{"compound": "α-quartz GeO2", "method": "MACE-MPA-0 (machine-learned potential)", "volume [Å³/atom]": 14.4, "lab value": "volume 13.53 Å³/atom (diffraction)"}
{"compound": "face-centered cubic Co", "method": "EAM (force field)", "volume [Å³/atom]": 11.3, "lab value": "volume 11.17 Å³/atom (diffraction)"}
{"compound": "ordered Al0.5Ga1.5O3", "space_group": "R3, no. 146", "method": "DFT (PBE)", "volume [Å³/atom]": 10.4}
{"compound": "LaPb2PO6", "space_group": "Fm-3m, no. 225", "method": "DFT (PBEsol)", "volume [Å³/atom]": 13.2}
{"compound": "ZrTiSrBaO6", "space_group": "Pmmm, no. 47", "method": "MACE-MPA-0 (machine-learned potential)", "volume [Å³/atom]": 13.9}
{"compound": "tetrataenite (NiFe)", "method": "r2SCAN meta-GGA", "volume [Å³/atom]": 11.2, "lab value": "volume 11.49 Å³/atom (diffraction)"}
{"compound": "Rb2LiAu3", "space_group": "P-3m1", "method": "r2SCAN+SOC", "volume [Å³/atom]": 32.1}
{"compound": "ordered Sc0.5Ga0.5N", "space_group": "R-3m, no. 166", "method": "PET-OMat-S (machine-learned potential)", "volume [Å³/atom]": 10.7}